DFT results

Hf3 Si5 W4 (Cm)
functional: PET-MAD-S 1.6 (machine-learned potential)
remark: without LO-TO splitting
ω_max(Γ): 442 cm^-1

Cd1 Ge1 N1 Sb1 (P3m1)
functional: PET-OMat-S (machine-learned potential)
remark: without LO-TO splitting
ω_max(Γ): 616 cm^-1

Al1 As2 Ga2 P1 (I-4m2)
functional: HSE06@PBE
computed E_gap: 1.84 eV

In1 Sb1 (P4/nmm)
functional: rev-vdW-DF2
enthalpy of formation: 0.12 eV/atom
experiment: In1 Sb1 (zincblende, F-43m): formation enthalpy = -30.5 kJ/mol (300 K)

Al2CS (R3m)
functional: DFT (PBEsol)
enthalpy of formation: -0.45 eV/atom

zinc-blende SiC, biaxially strained by -3% in the (001) plane
functional: PBE+D3
ΔE vs. the undeformed cell: 27.26 meV per atom
mean in-plane stress σ∥ (positive = tensile): -14.39 GPa

PbZnSe2 (P3m1)
functional: DFT-LDA
atomic volume: 22.8 A^3/atom

Mn1 S1 Se1 (P2/m)
functional: vdW-DF-C09
density of states N(E) averaged over approximately EF ± 0.2 eV: 0.538 states/eV per atom
electron spin polarization in an energy window around EF: -23.67 %
largest on-site spin moment: 2.845 μB

Mn2 Pb1 Se1 Te2 (Imm2), keeping the PbMg₂SeTe₂ lattice
functional: r2SCAN meta-GGA
average nearest-neighbor distance: 2.756 angstrom
⟨d⟩ from the Mn site to its 4 NNs: 2.744 angstrom

Ag1 Cl2 Rb1 (P4/mmm)
functional: DFT (PBEsol)
computed E_gap: 1.31 eV

W3Co20B6 (Fm-3m)
functional: DFT (PBE)
enthalpy of formation: -0.23 eV/atom

Cl3 Ni3 P3 Te1 (R3), +1.6% uniaxial deformation along [0001]
functional: PBE+D3(BJ)
density of states N(E) averaged over approximately EF ± 0.2 eV: 0.651 states/eV per atom
ΔE vs. the undeformed cell: 0.434 meV per atom
stress along the uniaxial loading direction (positive for tension): 0.488 GPa

ZnSiO3 (Ibam), +0.75% uniaxial strain along [100]
functional: DFT (PBE)
computed lowest direct bandgap: 3.666 eV

Hf1 O6 Sn1 Sr2 (C2/m)
functional: DFT (PBE)
enthalpy of formation: -2.83 eV/atom

Cd2 Se1 Te2 Zn1 (Imm2), biaxially strained by +3% in the (100) plane
functional: r2SCAN meta-GGA
atomic volume: 31.8 A^3/atom

ordered GaSe₀.₈₇₅S₀.₁₂₅ (P3m1), biaxially strained by +1% in the (0001) plane
functional: PBE+D3(BJ)
strain perpendicular to the (0001) plane: -0.647 %

Co2 Ni1 Ru1 Si8 (C2/m), biaxially strained by -1% in the (100) plane
functional: DFT (PBEsol)
computed E_gap: 0.00 eV

TaNbC2 (P-6m2), at 3 GPa
functional: DFT (PBE)
total density of states (TDOS) at EF: 0.366 states/eV per atom
Fermi velocity averaged over the Fermi surface: 5.397 10⁵ m/s

Sr2TiHfO6 (P4mm)
functional: MACE-MPA-0 (machine-learned potential)
K0: 135 GPa

Se2 Sn1, two-dimensional crystal, +1% equibiaxial in-plane strain
functional: DFT (PBE)
average nearest-neighbor distance: 2.756 angstrom
out-of-plane distance between the outermost atoms: 3.168 angstrom
shortest Sn–neighbor distance in the first coordination shell: 2.756 angstrom
longest Sn–neighbour distance in the first coordination sphere: 2.756 angstrom

As1 B3 Sb2 (Imm2), +1.5% biaxial strain parallel to (001), zero out-of-plane strain
functional: DFT (PBEsol)
remark: without LO-TO splitting
ω_max(Γ): 644 cm^-1

O3 Sn1 Zn1 (C2/m), +1.5% uniaxial deformation along [001]
functional: PW91
computed lowest direct bandgap: 0.535 eV
experiment: unstrained O3 Sn1 Zn1 (R-3): optical gap = 3.7 eV (at an unstated temperature, by optical absorption)

Ca2TiSiO6 (P4/mmm), P4/mmm order with 33% unlike pairs
functional: revPBE
remark: doubtful: it includes the strain energy of another functional's geometry
total-energy difference E − E(ordered Fm-3m): 52.61 meV per atom

Ge2 Ni3 Pt1 Si2 (P4mm), biaxially strained by -2% in the (001) plane
functional: SevenNet-l3i5 (machine-learned potential)
atomic volume: 13.0 A^3/atom

TiTa3Co8 (P-4m2)
functional: PET-OMat-S (machine-learned potential)
remark: without LO-TO splitting
ω_max(Γ): 359 cm^-1

B1 O3 P1 Sr3 (P6₃/mmc)
functional: HSE06 hybrid DFT
computed E_gap: 3.01 eV

H1 Li1 Te1 (Pmc2₁)
functional: DFT (PBE)
hole effective mass mh* harmonically averaged over directions: 0.625 m₀

Bi2 Co1 Ge1 O6 (R3), biaxially strained by -1.5% in the (0001) plane
functional: LDA+U
magnetic moment: 0.30 μB per atom

CdZnO2 (P3m1), -1.5% biaxial strain in the (0001) plane
functional: r2SCAN meta-GGA
atomic volume: 13.8 A^3/atom

Ga2 N5 Sc2 Y1 (R-3m)
functional: PET-OMat-S (machine-learned potential)
enthalpy of formation: -1.09 eV/atom

Bi1 P1 Se1 Te2 (R3m)
functional: DFT-LDA
enthalpy of formation: -0.06 eV/atom

Tm7Ni4InGe12 (P4/m)
functional: DFT (PBE)
atomic volume: 18.6 A^3/atom